| compound | space group | case | measured | functional | remark | result |
|---|---|---|---|---|---|---|
| HfZrCuZn2Al | Cm | - | - | r²SCAN | - | D_calc 8.40 g cm⁻³; ΔE vs. competing phases 35 meV per atom; cohesion energy 4.12 eV/atom; D(E_F) 0.51 per eV per atom |
| Sn₂InCuIr₂Ta₂Hf (021) surface | Imm2 | - | - | r²SCAN | may be polar | surface energy γ 2.1 J m⁻² |
| strontium manganite | R3̄m | - | SrMnO3 (P63/mmc): volume = 11.64 Å³/atom (diffraction) | r²SCAN+U | - | average volume per atom 12 Å^3/atom |
| Ba₆Ga₁₀Al₂O₂₅ | C2 | - | - | r²SCAN | - | self-trapped hole (STH) level above E_v 3.28 eV; hole self-trapping energy 1.57 eV |
| Al12O17 | Cmcm | - | - | r²SCAN | - | electronic dielectric permittivity ε_el (r2SCAN meta-GGA) 3.11 |
| Cu2V2O7 | Fdd2 | (110) surface | - | r²SCAN | - | IP 7.6 eV |
| ZrSeS | P3̄1m | - | - | r²SCAN+rVV10 | - | average volume per atom 24 Å^3/atom |
| Zr₅ScC₆ | C2/m | - | - | r²SCAN | - | formation energy from the elements -0.9 eV/atom |
| Cd₅S₅HCl | Pmn2₁ | - | - | HSE06+D3 | - | average volume per atom 23 Å^3/atom |
| 1T-hafnium ditelluride | P3̄m1 | - | - | r²SCAN+D4 | - | G-modulus 19 GPa; Young modulus 44 GPa |
| Rh2In3 | P-3m1 | (0001) surface, slab: large | - | r²SCAN | - | meta-GGA (r2SCAN) adsorption energy for *H -0.51 eV; meta-GGA (r2SCAN) adsorption energy for *S -0.92 eV; r²SCAN adsorption energy difference ΔE_H* − ΔE_S* 0.41 eV |
| TaTi₃C₃Sb₂ | P2₁/m | - | - | r²SCAN | - | B_0 71 GPa |
| thiospinel Ir₂CuS₄ (100) surface | Fd3̄m | - | - | the study of adsorption in HSE06+D4 (starting from r²SCAN+rVV10's structures) | - | hydrogen adsorption energy E_ads at the HSE06-D4 level -1.13 eV |
| Sn₃Ba₉K₂O₄ | Cmmm | - | - | r²SCAN+rVV10 | - | net spin moment 0.0 μ_B/atom |
| GaBa₃N₃ (0001) surface | P6₃/m | - | - | r²SCAN | - | meta-GGA (r2SCAN) adsorption energy for *H -0.69 eV |
| ScInB₂O₆ | R3̄ | - | - | HSE | - | computed bandgap 6.0 eV |